DFT results

Experimentally, C14H10 (P21) at ambient pressure has a highest zone-centre phonon of 3088 cm⁻¹ (295 K, Raman scattering). At the rVV10 level, C14H10 (P21) (at 4 GPa) (remark: doubtful: the cell isn't fully relaxed; without LO-TO splitting) shows a highest Γ-point phonon frequency of 3178 1/cm. According to PET-OMAD-S (machine-learned potential), tetragonal LaPd<sub>2</sub>Al<sub>2</sub> (P4/nmm) ((001)-plane biaxial strain: +0.5%) (remark: without LO-TO splitting) has a highest Γ-point phonon frequency of 294 1/cm. According to GGA-PBEsol, monoclinic Co<sub>2</sub>Ag<sub>2</sub>CuRh (C2/m) (remark: without LO-TO splitting) has a highest Γ-point phonon frequency of 262 1/cm. At the HSE level, tetragonal HfMn<sub>2</sub>Zn<sub>3</sub> (P4/mmm) (remark: not the ground state; without LO-TO splitting) shows a highest Γ-point phonon frequency of 199 1/cm. According to PET-MAD-S 1.6+D3(BJ) (machine-learned potential), PAt3 (R-3) (remark: doubtful: it relaxed to a cell whose proportions differ from the given one's by over 8%; without LO-TO splitting) has a highest Γ-point phonon frequency of 284 1/cm. According to vdW-DF2, Cu2SnSb (P-6m2) (remark: without LO-TO splitting) has a highest Γ-point phonon frequency of 164 1/cm. According to SevenNet-0 (machine-learned potential), orthorhombic Sn<sub>3</sub>Si<sub>3</sub>C<sub>4</sub>Ge<sub>2</sub> (Pmm2) (remark: without LO-TO splitting) has a highest Γ-point phonon frequency of 790 1/cm. According to MACE-MPA-0 (machine-learned potential), Mn3Ga4 (Immm) (remark: without LO-TO splitting) has a highest Γ-point phonon frequency of 236 1/cm. According to GGA-PBEsol, monoclinic YGaAl<sub>2</sub>N<sub>4</sub> (C2/m) (remark: without LO-TO splitting) has a highest Γ-point phonon frequency of 702 1/cm. According to LDA, ScSeTe (P-1) (remark: without LO-TO splitting) has a highest Γ-point phonon frequency of 262 1/cm. Measurements on CBrN (Pmmn) find a highest zone-centre phonon of 2190 cm⁻¹ (polycrystal, 78 K, Raman). According to PET-OMAD-S+D3(BJ) (machine-learned potential), CBrN (P4/nmm) (remark: without LO-TO splitting) has a highest Γ-point phonon frequency of 2207 1/cm. According to SevenNet-0 (machine-learned potential), trigonal SrMnTeO<sub>6</sub> (P312) (remark: without LO-TO splitting) has a highest Γ-point phonon frequency of 633 1/cm. According to MACE-MPA-0 (machine-learned potential), tetragonal Ta<sub>5</sub>Co (P4/mmm) (remark: without LO-TO splitting) has a highest Γ-point phonon frequency of 163 1/cm. According to MACE-MPA-0+D3(BJ) (machine-learned potential), beta-BaHfP<sub>2</sub>O<sub>8</sub> (remark: without LO-TO splitting) has a highest Γ-point phonon frequency of 1151 1/cm. According to GGA-PBEsol, α-CdSO4 (remark: without LO-TO splitting) has a highest Γ-point phonon frequency of 1090 1/cm. At the MACE-MPA-0 (machine-learned potential) level, monoclinic Sc<sub>3</sub>SiCP<sub>2</sub>N (Pm) (remark: without LO-TO splitting) shows a highest Γ-point phonon frequency of 549 1/cm. According to SevenNet-0 (machine-learned potential), Y2GdScS6 (C2/m) (remark: without LO-TO splitting) has a highest Γ-point phonon frequency of 305 1/cm. At the MACE-MPA-0 (machine-learned potential) level, trigonal Co<sub>3</sub>Pd<sub>2</sub>Ge<sub>3</sub> (P3m1) (remark: without LO-TO splitting) shows a highest Γ-point phonon frequency of 238 1/cm. At the PET-OMat-S (machine-learned potential) level, orthorhombic Ti<sub>2</sub>Pt<sub>3</sub> (Cmcm) (remark: without LO-TO splitting) shows a highest Γ-point phonon frequency of 284 1/cm. At the PET-OMat-S (machine-learned potential) level, tetragonal Mn<sub>4</sub>VFeSi<sub>2</sub>N<sub>2</sub> (I422) (remark: without LO-TO splitting) shows a highest Γ-point phonon frequency of 648 1/cm. At the GGA-PBEsol level, trigonal BaFeTeO<sub>6</sub> (P312) (remark: without LO-TO splitting) shows a highest Γ-point phonon frequency of 671 1/cm. At the GGA-PBEsol level, AgCdF3 (Pm-3m, #221) (remark: without LO-TO splitting) shows a highest Γ-point phonon frequency of 482 1/cm. At the PET-MAD-S 1.6 (machine-learned potential) level, hexagonal Ta<sub>4</sub>V<sub>3</sub> (P6/mmm) (remark: without LO-TO splitting) shows a highest Γ-point phonon frequency of 252 1/cm. According to SevenNet-0 (machine-learned potential), Co3Pt4Cu5 (P3m1) (remark: without LO-TO splitting) has a highest Γ-point phonon frequency of 245 1/cm.